Simulation summary

formula	space group	system	functional	remark	computed band gap [eV]	measured
cadmium magnesium telluride CdMgTe2	Pmmm	on the lattice of CdMnTe2	GGA-PBEsol	-	0.00	-
MoSSe	P-6m2	-2.25% biaxial strain in the (0001) plane, other dimensions held	LDA	-	0.74	MoSSe (P3m1): optical gap 1.68 eV (film, 1 layer, photoluminescence)
A-lanthanum(III) oxide	-	-	PBEsol0	-	6.03	band gap 6.0 eV
sodium lithium niobium oxide NaLiNb2O6	R3	-	HSE06@PBE	-	5.07	-
Fe3Co2Pt7 intermetallic	P-4m2	-	RPBE	-	0.00	-
14H-silicon carbide	P3m1	+1.6% uniaxial strain along [11-20]	HSE06@PBE	-	2.56	unstrained SiC (phase not stated): band gap 2.9 eV
Cu6SeO5	Cm	-	GGA-PBEsol	-	0.00	-
MgHgS2	P-4m2	-3.6% biaxial strain in the (001) plane	GW (G0W0@PBE)	-	1.96	-
SnGeS3Se	Ima2	-1.5% biaxial strain in the (001) plane	GGA-PBE	doubtful: the gap is so narrow that the bands may be crossed or inverted	0.12	-
W2S3Se	P3m1	on the lattice of Ge2S3Se	LDA	-	0.00	-
Hg2Mg3S2Se3	R3m	-	r²SCAN	-	0.60	-
barium strontium zirconium oxide BaSrZr2O6	Amm2	-	HSE06@PBE	-	5.20	-
Cd3In2GeO8	Cm	-	GGA-PBEsol	-	0.28	-
ScInZr2N4	Cmmm	-	GGA-PBEsol	-	0.00	-
Mg2SnSiN4	I-4	+1.5% uniaxial strain along [100]	GGA-PBE	-	1.98	-
NaSbBr4	-	2D sheet	LDA	-	1.92	-